Compound & Space group & Case & Theory & Average volume per atom [A^3/atom] & measured \\
\hline
magnesium cadmium selenide (MgCdSe2) & P3m1 & - & revTPSS & 28 & - \\
ZnAl intermetallic & Fd-3m & - & PBEsol & 16 & - \\
B2 ScCd & Pm-3m & - & PBEsol & 21 & - \\
zincblende BeSe & F-43m & - & PBEsol & 17 & - \\
body-centered cubic Li & - & under biaxial strain of -4.5% in the (001) plane & PET-MAD-S 1.6 (machine-learned potential) & 22 & unstrained Li (Im-3m): volume = 21.61 Å³/atom (293 K, diffraction) \\
calcite CaCO3 & - & uniaxially strained by +3% along [0001] & PBEsol & 12 & unstrained CaCO3 (R-3c): volume = 12.23 Å³/atom (298 K, diffraction) \\
YLi5 & P6/mmm & - & PET-OMAD-S (machine-learned potential) & 22 & - \\
gray tin (Sn) & - & - & r2SCAN & 35 & volume = 34.19 Å³/atom (diffraction) \\
indium aluminum phosphide (In2AlP3) & P3m1 & - & LDA & 23 & - \\
rocksalt SrTe & Fm-3m & - & PET-MAD-S 1.6+D3(BJ) (machine-learned potential) & 37 & - \\
Na2O & Fm-3m & at 5 GPa & rev-vdW-DF2 & 13 & Na2O (Fm-3m) at ambient pressure: volume = 14.25 Å³/atom (diffraction) \\
rocksalt TiN & Fm-3m & - & LDA & 9 & volume = 9.51 Å³/atom (diffraction) \\